Simulation summary

1. HfO<sub>2</sub> (hafnium dioxide) in P4<sub>2</sub>/nmc, No. 137, pressure: 7.5 GPa: HSE06 hybrid DFT theoretical band gap 6.4 eV; vs expt.: HfO2 (monoclinic, P21/c) at ambient pressure: band gap = 5.7 eV
2. InBiS<sub>3</sub> in C2/m, No. 12: HSE06+D3(BJ) theoretical band gap 2.0 eV; vs expt.: InBiS3 (Pnma): band gap = 1.3 eV (film, 500 nm, optical absorption)
3. Y<sub>3</sub>InN in Pm-3m, No. 221: DFT-LDA theoretical band gap 0.0 eV
4. Mg3Zn2Cu in Cmmm: HSE06 hybrid DFT theoretical band gap 0.0 eV